Simulation summary

r²SCAN predicts that CsRuO3 (No. 59) has a maximum local magnetic moment of 1.04 μ_B, a magnetic polarization J of 0.00 T and an energy change from FM to the most stable non-FM ordering of -145 meV per magnetic atom.
r²SCAN predicts that Cs2Pd3Se4 (Fmmm) has a mass density of 5.62 g/cm³, an energy above the convex hull of competing phases of -84 meV per atom and a cohesive energy of the solid of 3.51 eV per atom.
r²SCAN+rVV10 predicts that Tl2AgVSe4 (Fddd) has a formation energy per atom of -0.56 eV per atom.
Experimentally, MnHg (Pm-3m) has a volume of 18.21 Å³/atom (diffraction). GGA-PBE gives MnHg (No. 62) an average volume per atom of 18.2 Å3/atom.
r²SCAN gives Na3(HSO4)(SO4)·H2O (P1) an average volume per atom of 12.0 Å3/atom.
r²SCAN predicts that LiNiRhAs (No. 129) has an average volume per atom of 12.0 Å3/atom.
GGA-PBE gives Tl2Au4Se3 (No. 59) a mass density of 9.60 g/cm³, an energy above the convex hull of competing phases of -70 meV per atom and a cohesive energy of the solid of 2.92 eV per atom.
r²SCAN+U+rVV10 predicts that Li13Cr5O18 (No. 70) has a mass density of 3.62 g/cm³ and an energy above the convex hull of competing phases of 51 meV per atom.
As measured, BiOF (P4/nmm) has a band gap of 3.4 eV. HSE predicts that BiOF (No. 62) has a computed bandgap of 4.60 eV.
GGA-PBE gives SrP2O3N2 (No. 26) a mass density of 3.22 g/cm³, an energy above the convex hull of competing phases of 54 meV per atom and a cohesive energy of the solid of 5.33 eV per atom.
r²SCAN+rVV10 gives ScCrN2 (Fmmm) an average volume per atom of 10.0 Å3/atom.
r²SCAN gives Ti4CrMn6Fe (No. 164) an average volume per atom of 14.1 Å3/atom.
r²SCAN+U gives Cs3Ni2I7 (No. 139) an average volume per atom of 40.4 Å3/atom.
r²SCAN gives Fe3ZnGe2 (No. 191) a formation energy per atom of 0.01 eV per atom.
r²SCAN+rVV10 gives HgSb2Se4 (No. 12) an average volume per atom of 27.9 Å3/atom.
r²SCAN+U predicts that NiTiSiO5 (Cc) has a maximum local magnetic moment of 1.70 μ_B, a magnetic polarization J of 0.00 T and an energy change from FM to the most stable non-FM ordering of -1.4 meV per magnetic atom.